Calculated properties

formula, symmetry, system, method, calculated smallest direct gap [eV], measured
vacancy-ordered double perovskite cesium hexachlorohafnate, -, -, PBE, 4.246, "optical gap 5.6 eV (powder, photoluminescence excitation maximum of the intrinsic 375 nm emission)"
HfZrSi2O8, I-4m2, -1.5% biaxial strain in the (001) plane, LDA, 5.439, -
HfSiO4, P2/c, at 8 GPa, PBE, 4.423, -
51R-SiC, R3m, "+1.6% biaxial strain in the (0001) plane, other dimensions held", PBE, 3.074, "unstrained SiC (cubic, F-43m): smallest direct gap 6.0 eV (300 K)"